Computed values

cubic InTe [Fm-3m, #225] (at p = 4 GPa) was studied in PBE+D3(BJ) (remark: without LO-TO splitting), where its top zone-centre optical mode equals 112 1/cm.
Within PBE, monoclinic ordered Ge0.75Si0.25O2 [C2, #5] (uniaxial strain ε = +2% along [100]) is found to have an elastic strain energy of 0.748 meV per atom and a σ (uniaxial, tension positive) of 0.819 GPa.
trigonal Fe2Ni [P-3m1, #164] was studied in MACE-MPA-0 (machine-learned potential), where its volume equals 11.7 Å3/atom.
Within PET-MAD-S 1.6+D3(BJ) (machine-learned potential), AlN [Fm-3m] is found to have a relative energy vs. the wurtzite polymorph of 122.8 meV per atom.
Li2AgNbO4 [P-6m2] (at 12 GPa) was studied in AM05, where its calculated band gap equals 0.00 eV.
Within LDA, monoclinic ordered SbScSe1.5Te1.5 [Pm, #6] is found to have a formation energy of -0.73 eV atom⁻¹.
Ga-III [I4/mmm, #139] was studied in LDA, where its volume equals 17.0 Å3/atom. Measurements on Ga (Cmcm) find a volume of 18.63 Å³/atom (220 K, diffraction).
Within SCAN, triclinic ordered Ga4Sn0.5Ge0.5O8 [P-1, #2] (remark: doubtful: it includes the strain energy of another functional's geometry) is found to have a formation energy of -2.04 eV atom⁻¹.
Within PET-MAD-S 1.6 (machine-learned potential), hexagonal ReMoO6 [P6/mmm, #191] (ε_biax = +3% in the (10-10) plane) is found to have a volume of 15.4 Å3/atom.
orthorhombic Hf2GeTiO8 [Pmm2, #25] was studied in r²SCAN (remark: doubtful: it includes the strain energy of another functional's geometry), where its formation energy equals -2.98 eV atom⁻¹.
tetragonal NaLi2VO3 [P42/mnm, #136] was studied in PBE+U, where its total magnetic moment per atom equals 0.00 μB per atom.
Within PBE, cubic ordered Cd0.5Zn0.5Al2O4 [F-43m, #216] (remark: doubtful) is found to have a hole eff. mass (directional harmonic avg.) of 0.892 m_0.
Li4TiO4 [Cmcm] (-0.5% uniaxial strain along [001]) was studied in PBE (remark: doubtful: the k-points may have missed a band edge, or a crossing of bands), where its average electron effective mass equals 4.51 m_0.
monoclinic ordered Ge0.75Sn0.25 [C2/m, #12] was studied in PBE, where its minimum optical phonon frequency ω_min at the Γ point (imaginary modes negative) equals 57.94 1/cm.
Within vdW-DF-cx, orthorhombic ordered MnSe0.25Te0.75 [Pmm2, #25] (+3.6% [100]/[001] shear strain) is found to have a largest atomic spin magnetic moment of 3.818 μB.
CdMg3S3Te [P3m1] (+2% biaxial strain in the (0001) plane) was studied in LDA, where its average electron effective mass equals 0.18 m_0.
triclinic ordered Si0.5Ge1.5N2O [P1, #1] was studied in GW (G₀W₀@PBEsol), where its calculated band gap equals 5.02 eV.
Within PBE, tetragonal La5Co4HgGa15 [I4mm, #107] is found to have a total magnetic moment per atom of 0.00 μB per atom.
cubic Zr3Ag [Pm-3m, #221] was studied in r²SCAN, where its minimum optical phonon frequency ω_min at the Γ point (imaginary modes negative) equals 102.3 1/cm.
orthorhombic ordered Sn0.5Ge0.5 [Imm2, #44] (ε_biax = +2% in the (010) plane) was studied in GFN1-xTB (tight binding), where its volume equals 29.0 Å3/atom.
Within r²SCAN, 8H-ZnS [P63mc, #186] (ε_biax = +1.2% in the (0001) plane) (remark: doubtful: the result may have an error that comes from the set-up or the analysis) is found to have a hole eff. mass (directional harmonic avg.) of 0.440 m_0. In experiments on unstrained ZnS (phase not stated), the hole mass is 0.57 m_e (average weighted mass).
Within HSE06@PBE, trigonal In2AlN3 [P-3m1, #164] (at p = 4 GPa) is found to have a calculated band gap of 2.05 eV.
Within WC, hexagonal Li4CuAsF3 [P6/mmm, #191] (at p = 1.5 GPa) is found to have a density of electronic states g(E) within roughly 0.2 eV on either side of the Fermi level of 0.442 states/eV per atom.
monoclinic In2GaP3 [Cm, #8] (at the lattice parameters of In2GaAs3) was studied in PBE, where its calculated band gap equals 0.17 eV.